Within DFT (PBE), the calcium fluoride(010) surface (space group Pnma, no. 62) (5.3 Å film) is found to have a calculated lowest direct bandgap of 6.866 eV. In experiments on bulk CaF2 (Fm-3m), the smallest direct gap is 12.1 eV (far-UV reflectance).
Within DFT (PBE), Sc4AlInN6 (space group Cmmm) is found to have a calculated lowest direct bandgap of 0.539 eV.
The (110) surface of zinc-blende InSb (space group F-43m) (9.4 Å film) was studied in DFT-LDA, where its calculated lowest direct bandgap equals 0.620 eV. Experimentally, bulk InSb (cubic, F-43m) has a band gap of 0.18 eV (300 K).
Within HSEsol, the (010) surface of In3GaN4 (space group Cm) (6.9 Å film) is found to have a calculated lowest direct bandgap of 1.634 eV.
Within rev-vdW-DF2, antimonselite (antimony selenide) is found to have a calculated lowest direct bandgap of 0.791 eV. In the lab, Sb2Se3 (Pnma) shows a smallest direct gap of 1.17 eV (orthorhombic, 298 K).
Within PBEsol+D3(BJ), the body-centered tetragonal zinc oxide(100) surface (5.5 Å film) is found to have a calculated lowest direct bandgap of 1.686 eV. Measurements on bulk ZnO (P63mc) find a band gap of 3.4 eV (0 K).
Within revTPSS, InAlCTe (space group R3m) is found to have a calculated lowest direct bandgap of 0.460 eV.
Within HSE06@PBE, a slab model of the (110) surface of potassium chloride (about 9 Å thick) is found to have a calculated lowest direct bandgap of 5.689 eV.